DFT results

According to PBEsol, trigonal VZrN2 (P-3m1, #164) has a stiffness matrix element C12 of 85.99 GPa, a stiffness matrix element C13 of 217.7 GPa, a stiffness matrix element C33 of 586.0 GPa, a stiffness matrix element C44 of 177.5 GPa, a maximum local spin moment of 0.136 μ_B and a Poisson's ratio from the Hill-averaged bulk and shear moduli of 0.243.
According to LDA, γ-Ni has a stiffness matrix element C12 of 212.3 GPa, a stiffness matrix element C44 of 154.8 GPa and a maximum local spin moment of 0.593 μ_B. Measurements on Ni (Fm-3m) find a C12 of 154.9 GPa (fcc, 298 K), a C44 of 131.7 GPa (0 K) and an ordered moment of 0.6 μB (for Ni, reduced to saturation at 0 K).
According to PBE, fcc Fe (remark: not the ground state) has a stiffness matrix element C12 of 148.6 GPa, a stiffness matrix element C44 of 184.8 GPa, a Poisson's ratio from the Hill-averaged bulk and shear moduli of 0.227, a polycrystalline longitudinal sound velocity of 6.740 km/s, a polycrystalline transverse sound velocity of 4.005 km/s and an elastic Debye temperature θD of 602.6 K. When Fe (Fm-3m) is measured, the C12 is 122 GPa (γ (fcc), single crystal, 1428 K, adiabatic, approximate) and the C44 is 77 GPa (γ (fcc), single crystal, 1428 K, adiabatic, approximate). When Fe (Im-3m) is measured, the Poisson's ratio is 0.29 (Armco iron), the longitudinal speed of sound is 5.85 km/s (polycrystal, 293 K), the transverse speed of sound is 3220 m/s and the Debye temperature is 477 K (0 K, from elastic constants).
According to PBEsol, Ni2MnGa (Fm-3m) has a stiffness matrix element C12 of 179.3 GPa, a stiffness matrix element C44 of 125.7 GPa, a maximum local spin moment of 3.179 μ_B and a Poisson's ratio from the Hill-averaged bulk and shear moduli of 0.387. In the lab, it shows a C12 of 143 GPa (L2_1 austenite, single crystal, 300 K, near-stoichiometric, ultrasound), a C44 of 103 GPa (L2_1 austenite, single crystal, 300 K, near-stoichiometric, ultrasound) and an ordered moment of 2.74 μB (L2_1, for Mn, extrapolated to 0 K, polarised neutron scattering).
At the PBE level, PrN (Fm-3m) shows a stiffness matrix element C12 of 69.45 GPa, a stiffness matrix element C44 of 66.92 GPa, a maximum local spin moment of 1.763 μ_B, a Poisson's ratio from the Hill-averaged bulk and shear moduli of 0.255, a polycrystalline longitudinal sound velocity of 5.172 km/s and a polycrystalline transverse sound velocity of 2.967 km/s.
According to PBE, RhRuZn2 (Fm-3m) has a stiffness matrix element C12 of 159.4 GPa, a stiffness matrix element C44 of 110.9 GPa, a maximum local spin moment of 0.568 μ_B, a Poisson's ratio from the Hill-averaged bulk and shear moduli of 0.344, a polycrystalline longitudinal sound velocity of 5.059 km/s and a polycrystalline transverse sound velocity of 2.468 km/s.
According to PBEsol, cubic Fe3Ge (Pm-3m, #221) has a stiffness matrix element C12 of 186.9 GPa, a stiffness matrix element C44 of 119.1 GPa, a maximum local spin moment of 2.100 μ_B, a Poisson's ratio from the Hill-averaged bulk and shear moduli of 0.342, a polycrystalline longitudinal sound velocity of 6.031 km/s and a polycrystalline transverse sound velocity of 2.958 km/s. Experiment gives it an ordered moment of 2.2 μB (for Fe, by magnetisation measurements).
At the PBEsol level, Co (Fm-3m) shows a stiffness matrix element C12 of 201.2 GPa, a stiffness matrix element C44 of 167.5 GPa, a maximum local spin moment of 1.586 μ_B, a Poisson's ratio from the Hill-averaged bulk and shear moduli of 0.295, a polycrystalline longitudinal sound velocity of 6.551 km/s and a polycrystalline transverse sound velocity of 3.535 km/s. When it is measured, the C12 is 160 GPa (298 K), the C44 is 92 GPa (298 K) and the Poisson's ratio is 0.337 (β (fcc), 298 K). When Co (P63/mmc) is measured, the longitudinal speed of sound is 5.88 km/s (293 K) and the transverse speed of sound is 3.04 km/s. When Co (cubic close-packed (fcc), nanocrystalline, Fm-3m) is measured, the ordered moment is 1.8 μB (film, 21.6 nm, for Co, 300 K, SQUID magnetometry).
At the PBE level, B1 CrN (remark: not the ground state) shows a stiffness matrix element C12 of 113.5 GPa, a stiffness matrix element C44 of 88.09 GPa, a maximum local spin moment of 2.138 μ_B, a Poisson's ratio from the Hill-averaged bulk and shear moduli of 0.280, a polycrystalline longitudinal sound velocity of 7.371 km/s and a polycrystalline transverse sound velocity of 4.073 km/s. As measured, it has an ordered moment of 2.4 μB (for Cr, in the orthorhombic phase below the Néel point, by neutron diffraction). As measured, CrN (Fm-3m) has a Poisson's ratio of 0.22 (film).
According to PBE, body-centered cubic Mo (remark: doubtful) has a stiffness matrix element C12 of 161.0 GPa. Experimentally, it has a C12 of 172 GPa (cubic, single crystal, 298 K, adiabatic).
At the PBEsol level, VNiSi (F-43m) (on the lattice of TaNiSi) shows a stiffness matrix element C12 of 81.28 GPa, a stiffness matrix element C44 of 77.38 GPa, a maximum local spin moment of 0.801 μ_B, a Poisson's ratio from the Hill-averaged bulk and shear moduli of 0.263, a polycrystalline longitudinal sound velocity of 6.174 km/s and a polycrystalline transverse sound velocity of 3.501 km/s.
At the PBEsol level, tetragonal CoRuNb2 (P4/mmm, #123) (remark: not the ground state) shows a stiffness matrix element C12 of 173.9 GPa, a stiffness matrix element C13 of 214.5 GPa, a stiffness matrix element C33 of 277.0 GPa, a stiffness matrix element C44 of 54.51 GPa, a maximum local spin moment of 1.204 μ_B and a Poisson's ratio from the Hill-averaged bulk and shear moduli of 0.402.
According to r2SCAN, MnFe (Pm-3m) has a stiffness matrix element C12 of 95.84 GPa, a stiffness matrix element C44 of 44.94 GPa, a maximum local spin moment of 3.294 μ_B, a Poisson's ratio from the Hill-averaged bulk and shear moduli of 0.339, a polycrystalline longitudinal sound velocity of 4.911 km/s and a polycrystalline transverse sound velocity of 2.422 km/s.
At the PBE level, gupeiite (Fe3Si) shows a stiffness matrix element C12 of 180.8 GPa, a stiffness matrix element C44 of 143.7 GPa, a maximum local spin moment of 2.513 μ_B, a Poisson's ratio from the Hill-averaged bulk and shear moduli of 0.307, a polycrystalline longitudinal sound velocity of 6.806 km/s and a polycrystalline transverse sound velocity of 3.592 km/s. Experimentally, it has a C12 of 156 GPa (single crystal, 293 K, ultrasonic), a C44 of 135 GPa (single crystal, 293 K, ultrasonic) and an ordered moment of 2.23 μB (DO3, for Fe, D site, 8 nearest Fe neighbours, neutron diffraction).
At the PBE level, awaruite (FeNi3) shows a stiffness matrix element C12 of 156.3 GPa, a stiffness matrix element C44 of 135.2 GPa, a maximum local spin moment of 2.909 μ_B, a Poisson's ratio from the Hill-averaged bulk and shear moduli of 0.286, a polycrystalline longitudinal sound velocity of 6.165 km/s and a polycrystalline transverse sound velocity of 3.376 km/s. In experiments on it, the C12 is 148 GPa (298 K), the C44 is 124 GPa (298 K) and the ordered moment is 2.97 μB (Cu3Au type, for Fe, ordered, neutron diffraction).
According to PBE, tau-AlMn (P4/mmm, #123) has a stiffness matrix element C12 of 42.63 GPa, a stiffness matrix element C13 of 102.0 GPa, a stiffness matrix element C33 of 145.9 GPa, a stiffness matrix element C44 of 122.0 GPa and a maximum local spin moment of 2.369 μ_B. Experiment gives AlMn (τ, P4/mmm) an ordered moment of 1.94 μB (for Mn).
At the PBEsol level, CoCu (P-6m2) shows a stiffness matrix element C12 of 174.3 GPa, a stiffness matrix element C13 of 103.9 GPa, a stiffness matrix element C33 of 329.8 GPa, a stiffness matrix element C44 of 54.24 GPa, a maximum local spin moment of 1.563 μ_B and a ħω_p (directional average) of 6.419 eV.
At the LDA level, cubic CoMn (Pm-3m, #221) shows a stiffness matrix element C12 of 196.3 GPa, a stiffness matrix element C44 of 152.9 GPa, a maximum local spin moment of 2.500 μ_B, a Poisson's ratio from the Hill-averaged bulk and shear moduli of 0.298, a polycrystalline longitudinal sound velocity of 6.731 km/s and a polycrystalline transverse sound velocity of 3.612 km/s.
According to PBE, cubic AlFe2W (Fm-3m, #225) (remark: not the ground state) has a stiffness matrix element C12 of 229.2 GPa, a stiffness matrix element C44 of 132.6 GPa, a maximum local spin moment of 0.546 μ_B and a Poisson's ratio from the Hill-averaged bulk and shear moduli of 0.383.
According to LDA, cubic MnTe (Fm-3m, #225) (remark: not the ground state) has a stiffness matrix element C12 of 15.95 GPa, a stiffness matrix element C44 of 27.11 GPa, a maximum local spin moment of 4.395 μ_B, a Poisson's ratio from the Hill-averaged bulk and shear moduli of 0.227, a polycrystalline longitudinal sound velocity of 3.921 km/s and a polycrystalline transverse sound velocity of 2.330 km/s. In experiments on MnTe (NiAs type, P63/mmc), the ordered moment is 5 μB (for Mn). In experiments on MnTe (hexagonal, P63/mmc), the longitudinal speed of sound is 3.42 km/s (82 K, in 40 kOe magnetic field) and the transverse speed of sound is 1.73 km/s (321 K, in 40 kOe magnetic field).
According to PBEsol, Mn2PtNi (P4/mmm) (remark: not the ground state) has a stiffness matrix element C12 of 79.42 GPa, a stiffness matrix element C13 of 158.3 GPa, a stiffness matrix element C33 of 254.9 GPa, a stiffness matrix element C44 of 117.6 GPa, a maximum local spin moment of 3.453 μ_B and a Poisson's ratio from the Hill-averaged bulk and shear moduli of 0.296.
At the PBEsol level, hexagonal CoRh (P-6m2, #187) shows a stiffness matrix element C12 of 166.7 GPa, a stiffness matrix element C13 of 134.2 GPa, a stiffness matrix element C33 of 446.1 GPa, a stiffness matrix element C44 of 105.5 GPa and a maximum local spin moment of 1.890 μ_B.
According to PBE, cubic perovskite SrFeO3 (Pm-3m) has a stiffness matrix element C12 of 96.99 GPa, a stiffness matrix element C44 of 104.7 GPa, a Poisson's ratio from the Hill-averaged bulk and shear moduli of 0.242, a polycrystalline longitudinal sound velocity of 7.007 km/s, a polycrystalline transverse sound velocity of 4.090 km/s and an elastic Debye temperature θD of 599.7 K.
At the PBE level, tetragonal AgFe (P4/mmm, #123) shows a stiffness matrix element C12 of 58.18 GPa, a stiffness matrix element C13 of 99.53 GPa, a stiffness matrix element C33 of 156.3 GPa, a stiffness matrix element C44 of 64.42 GPa and a maximum local spin moment of 2.863 μ_B.
According to PBEsol, cubic Ni3Sc (Pm-3m, #221) has a stiffness matrix element C12 of 128.1 GPa, a stiffness matrix element C44 of 100.4 GPa, a maximum local spin moment of 0.197 μ_B, a Poisson's ratio from the Hill-averaged bulk and shear moduli of 0.293, a polycrystalline longitudinal sound velocity of 5.996 km/s and a polycrystalline transverse sound velocity of 3.242 km/s.
According to r2SCAN+rVV10, B2 FeCo (Pm-3m, #221) has a stiffness matrix element C12 of 149.5 GPa, a stiffness matrix element C44 of 149.0 GPa, a maximum local spin moment of 3.025 μ_B, a Poisson's ratio from the Hill-averaged bulk and shear moduli of 0.260, a polycrystalline longitudinal sound velocity of 6.514 km/s and a polycrystalline transverse sound velocity of 3.711 km/s. Experimentally, it has an ordered moment of 2.8 μB (for Fe, ordered alloy, approximate, neutron diffraction and magnetization).
According to PBE, half-Heusler NiHfSi (remark: doubtful) has a stiffness matrix element C12 of 97.24 GPa.
According to PBE, cubic Mn (Im-3m, #229) (remark: not the ground state) has a stiffness matrix element C12 of 231.2 GPa, a stiffness matrix element C44 of 137.9 GPa, a maximum local spin moment of 0.816 μ_B and a Poisson's ratio from the Hill-averaged bulk and shear moduli of 0.394. In experiments on Mn (α, complex cubic, I-43m), the Poisson's ratio is 0.24. In experiments on Mn (γ), the ordered moment is 2.3 μB (for Mn, antiferromagnetic state).
According to LDA, cubic ZnNi3 (Pm-3m, #221) (lattice fixed to that of Ni3Si) has a stiffness matrix element C12 of 254.4 GPa, a stiffness matrix element C44 of 150.9 GPa, a maximum local spin moment of 0.390 μ_B, a Poisson's ratio from the Hill-averaged bulk and shear moduli of 0.356, a polycrystalline longitudinal sound velocity of 6.353 km/s and a polycrystalline transverse sound velocity of 3.007 km/s.
According to PBEsol, cubic FePd3 (Pm-3m, #221) (lattice fixed to that of Ni3Fe) has a stiffness matrix element C12 of 609.2 GPa, a stiffness matrix element C44 of 308.0 GPa, a maximum local spin moment of 2.760 μ_B, a Poisson's ratio from the Hill-averaged bulk and shear moduli of 0.364, a polycrystalline longitudinal sound velocity of 8.052 km/s and a polycrystalline transverse sound velocity of 3.718 km/s. Experimentally, unstrained FePd3 (phase not stated) has an ordered moment of 3 μB (for Fe).
According to r2SCAN, L10 NiFe has a stiffness matrix element C12 of 69.73 GPa, a stiffness matrix element C13 of 151.5 GPa, a stiffness matrix element C33 of 295.3 GPa, a stiffness matrix element C44 of 113.5 GPa, a maximum local spin moment of 2.911 μ_B and a Poisson's ratio from the Hill-averaged bulk and shear moduli of 0.320. As measured, Fe0.5Ni0.5 (alloy, Fm-3m) has an ordered moment of 2.6 μB (for Fe, neutron diffraction and magnetometry).
According to r2SCAN, CoNiAl2 (Fm-3m) has a stiffness matrix element C12 of 120.9 GPa, a stiffness matrix element C44 of 145.0 GPa, a maximum local spin moment of 1.066 μ_B, a Poisson's ratio from the Hill-averaged bulk and shear moduli of 0.231, a polycrystalline longitudinal sound velocity of 7.302 km/s and a polycrystalline transverse sound velocity of 4.316 km/s.